DFT results

DFT (PBEsol) gives ScSbO4 (space group P2/c) (remark: doubtful: two programs disagree under PBEsol) a mh* (harmonic average over directions) of 1.933 m_0.
TM predicts that YAgGe₂S₄ (space group P2/m, no. 10) has a mh* (harmonic average over directions) of 0.251 m_0.
MS2 gives RbAgSb₂S₄ (space group C2, no. 5) a mh* (harmonic average over directions) of 0.585 m_0.
DFT (PBEsol) gives K₂In₂As₂O (space group C2/m, no. 12) (remark: doubtful) a mh* (harmonic average over directions) of 0.583 m_0.
mBJ gives Sc2BiSbO8 (space group Cmmm) a mh* (harmonic average over directions) of 2.275 m_0.
HSE06+D3(BJ) predicts that I₄BrCl (space group P1, no. 1) has a mh* (harmonic average over directions) of 2.011 m_0, a G_Hill of 4.59 GPa, a Hill-averaged Young's modulus of 11.88 GPa, an ω_max(Γ) of the simulation cell of 331.3 1/cm, a mixing enthalpy with respect to P1 I₂Br and P1 I₂Cl of 1.327 meV atom⁻¹ and a ν_VRH of 0.293.
WC predicts that KSrHgP (space group F-43m, no. 216) has a mh* (harmonic average over directions) of 0.231 m_0.
r2SCAN meta-GGA gives YAl₃O₆ (space group R-3, no. 148) a mh* (harmonic average over directions) of 1.393 m_0 and an ω_max(Γ) of the simulation cell of 723.4 1/cm.
r2SCAN meta-GGA gives In₅P₃S₃ (space group Pmm2, no. 25) (remark: doubtful) a mh* (harmonic average over directions) of 1.348 m_0.
r²SCAN+rVV10 predicts that CdIn₂PbO₆ (space group R3, no. 146) has a mh* (harmonic average over directions) of 2.338 m_0.
r2SCAN meta-GGA predicts that CsLiCdS₂ (space group I-4m2, no. 119) has a mh* (harmonic average over directions) of 0.929 m_0.
Experiment gives unstrained TiCoSb (half-Heusler C1b, F-43m) a hole mass of 1.9 m_e (single crystal, heavy holes, ARPES). AM05 predicts that half-Heusler TiCoSb ((001) plane strained biaxially by +1.5%) has a mh* (harmonic average over directions) of 0.755 m_0.